Calculated properties

Compound, Space group, System, measured, Theory, Bulk modulus B [GPa]
RbNa2I3, P-3m1, -, -, PBE, 13
potassium metaantimonate, #148, -, -, r2SCAN+rVV10, 82
Au3NaRb2As2, #166, -, -, r2SCAN+rVV10, 30
RhSrSi, #129, spin-unpolarized, -, r2SCAN, 41
PdHg2Tl2Cl8, #12, -, -, r2SCAN+rVV10, 22
RhGe, P63/mmc, -, -, r2SCAN, 178
cerium hexaboride, #221, -, "bulk modulus = 167 GPa (simple cubic hexaboride, powder, 15 K, synchrotron x-ray diffraction)", PBE, 169
CuRh3Sr2P4, #115, -, -, r2SCAN, 83